Simulation summary

1. monoclinic NbMoI₈ [Cc]: r2SCAN+rVV10 degree of spin polarisation of a current flowing in the best direction 0.0 %, maximum altermagnetic splitting ΔE_max 0.00 eV, avg. altermagnetic splitting ΔE_avg 0.000 eV, energy by which the lowest altermagnetic ordering is favored over its best non-AM competitor -18.3 meV per magnetic atom
2. trigonal Na₂SO₃ [P3̄], compare: mixture: PBE volume per atom (PBE) 13.81 Å^3/atom, formation energy (DFT-PBE) -1.658 eV/atom [observed: volume 13.10 Å³/atom (diffraction), formation enthalpy -1100.8 kJ/mol (298 K)]
3. cubic CrNiSb [F4̄3m]: PBE largest atomic magnetic moment 2.90 μB, μ_0M_s 0.70 T, spin polarization ratio at the Fermi energy (absolute value) 81 %, FM stabilisation energy against the most favourable competing order 133 meV per magnetic atom
4. Cu3Au-type ZrIr₃: r²SCAN mass per unit volume 17.92 g/cm^3, energy of cohesion 7.57 eV/atom, DOS at the Fermi level 0.63 per eV per atom
5. orthorhombic Mn₆Au₂Sn [Fmmm]: r²SCAN theoretical VBM–CBM gap 0.0 eV
6. tetragonal Ca₂FePt₇P₃ [I4̄m2]: r²SCAN mass per unit volume 12.23 g/cm^3, energy relative to the most stable decomposition products -4 meV/atom, energy of cohesion 5.40 eV/atom, DOS at the Fermi level 0.38 per eV per atom
7. NiCo2Se2 [I4/mmm]: r²SCAN E_f 0.1 eV/atom
8. orthorhombic Ca2Si [Pnma]: r2SCAN+rVV10 E_f -0.6 eV/atom [observed: formation enthalpy -168 kJ/mol (powder, 298 K, Knudsen effusion mass spectrometry and microbalance)]
9. Ca(N3)2 [Fd-3m]: HSE06 theoretical smallest valence-to-conduction band separation at the same k-point 5.57 eV
10. LuOs3B2 [P6/mmm]: r²SCAN E_f -0.4 eV/atom
11. orthorhombic Co₄Cr₁₆O₃₉ [Pmm2]: r2SCAN+U E_f -1.8 eV/atom
12. triclinic CaBeSiO₄ [P1]: G0W0 from r2SCAN, before the exciton one-shot GW bandgap before subtracting the exciton binding energy 8.48 eV
13. cubic TlMgCl₃ [Pm3̄m]: HSE06 theoretical smallest valence-to-conduction band separation at the same k-point 5.33 eV
14. BaPd2SnAs [I4/mmm]: r²SCAN cell volume per atom 23 Å^3/atom
15. cubic NaIn₃F₆ [Fm3̄m]: HSE06 theoretical VBM–CBM gap 4.1 eV
16. rhombohedral K₃Sc₄S₈ [R3̄m]: r²SCAN net magnetization 0.0 μB per atom
17. tetragonal CsCuI₂ [I4̄m2]: HSE06 theoretical smallest valence-to-conduction band separation at the same k-point 3.27 eV
18. orthorhombic AgMgVF₆ [Imma]: PBE theoretical VBM–CBM gap 0.0 eV
19. tetragonal NaInF₄ [I4₁/amd]: HSE06 cell volume per atom 12 Å^3/atom
20. rhombohedral Ba₂Fe₆O₁₁ [R3]: r2SCAN+U mass per unit volume 4.80 g/cm^3, energy relative to the most stable decomposition products 8 meV/atom
21. monoclinic YRhB [C2/c]: r²SCAN E_f -0.7 eV/atom
22. NiCoF6 [C2/m]: r2SCAN+U cell volume per atom 12 Å^3/atom
23. KMgCl3 [Pnma]: HSE06 theoretical smallest valence-to-conduction band separation at the same k-point 6.14 eV
24. Ti3VAlSiC2 [P3m1]: r²SCAN mass per unit volume 4.44 g/cm^3, energy of cohesion 6.05 eV/atom, DOS at the Fermi level 0.33 per eV per atom
25. rhombohedral MnWF₆ [R3̄]: r2SCAN+U energy relative to the most stable decomposition products -59 meV/atom
26. CuMnF6 [I4/mmm]: r²SCAN FM stabilisation energy against the most favourable competing order -10.4 meV per magnetic atom
27. rhombohedral Co₉Ga₈Ge₂ [R3̄m], non-spin-polarized: r²SCAN mass per unit volume 9.00 g/cm^3, energy of cohesion 3.96 eV/atom, DOS at the Fermi level 0.542 per eV per atom
28. trigonal Y₂NbBe₄S [P3m1]: r²SCAN largest atomic magnetic moment 0.22 μB, μ_0M_s 0.07 T, spin polarization ratio at the Fermi energy (absolute value) 39 %
29. Bi2TeO6 [Cmce]: r²SCAN mass per unit volume 8.82 g/cm^3, energy relative to the most stable decomposition products 8 meV/atom, energy of cohesion 3.91 eV/atom
30. hexagonal MoSi₂P₄ [P6₃/mmc]: r²SCAN E_f -0.4 eV/atom
31. orthorhombic Ag₇V₂O₂Cl₉ [Immm]: r2SCAN+U+rVV10 net magnetization 0.0 μB per atom
32. orthorhombic Cs₂SeO₄ [Pnma]: GW (G0W0 from r2SCAN) theoretical VBM–CBM gap 7.6 eV